{"formula": "LaSb2", "sg": "P21/c", "xc": "r2SCAN+rVV10", "volume [Å³ per atom]": 30.8}
{"formula": "CsK2NpO5", "sg": "Immm, No. 71", "xc": "r2SCAN", "volume [Å³ per atom]": 19.2}
{"formula": "CaCo2Si2", "sg": "P4/nmm, No. 129", "xc": "r2SCAN", "volume [Å³ per atom]": 14.6}
{"formula": "Zr2Pd9Sn", "sg": "P4/mmm", "xc": "r2SCAN", "volume [Å³ per atom]": 16.0}
{"formula": "Fr2KV3F12", "sg": "R-3, No. 148", "xc": "r2SCAN+U", "volume [Å³ per atom]": 17.3}
{"formula": "Cr5Si3", "sg": "I4/mcm, No. 140", "xc": "r2SCAN", "volume [Å³ per atom]": 12.2, "lab value": "volume = 12.18 Å³/atom (diffraction)"}
{"formula": "Ce5Y2O13", "sg": "R3m, No. 160", "xc": "r2SCAN", "volume [Å³ per atom]": 13.9}
{"formula": "MgScMoO4", "sg": "Imma", "xc": "r2SCAN+U", "volume [Å³ per atom]": 12.0}
{"formula": "Y2RuSnC", "sg": "P4/mmm, No. 123", "xc": "r2SCAN", "volume [Å³ per atom]": 19.8}
{"formula": "Ca2LaIn3", "sg": "Cmmm, No. 65", "xc": "r2SCAN", "volume [Å³ per atom]": 29.3}
{"formula": "SrCeAgSe2S", "sg": "Cmcm, No. 63", "xc": "r2SCAN+rVV10", "volume [Å³ per atom]": 25.6}
{"formula": "Pr6Mg23C", "sg": "Fm-3m, No. 225", "xc": "r2SCAN", "volume [Å³ per atom]": 25.1, "lab value": "volume = 25.36 Å³/atom (298 K, diffraction)"}